DFT results

Q: What does GGA-PBE give for c-Zr3N4?
A: The computed band gap is 0.69 eV.
In the lab, Zr3N4 (I-43d) shows a band gap of 1.6 eV (cubic (c-Zr3N4)).

Task: estimate the vdW-DF2 result for CsCl-type CsI (remark: without LO-TO splitting).
Answer: highest-frequency Γ mode without LO–TO splitting 57 cm-1
When CsI (Pm-3m) is measured, the highest zone-centre phonon is 63.7 cm⁻¹ (give or take 1.7).

Task: estimate the PBE+D3 result for magnetite (Fe3O4) [Fd-3m, #227] (remark: D3 may have made this false).
Answer: P-wave velocity 6.83 km/s, v_T 3.20 km/s and T_D 492 K
Measurements on it find a longitudinal speed of sound of 7.371 km/s (295 K, Voigt-Reuss-Hill average of measured elastic constants), a transverse speed of sound of 3407 m/s (magnetite, inverse spinel, single crystal, isotropic average from single-crystal constants, GHz ultrasonic interferometry) and a Debye temperature of 633 K (magnetite, from elastic constants).

Task: estimate the RPA result for CdCl2 [R-3m, #166] (after r2SCAN+rVV10 structural relaxation).
Answer: formation energy per atom -1.31 eV per atom
When it is measured, the formation enthalpy is -93 kcal/mol (291 K).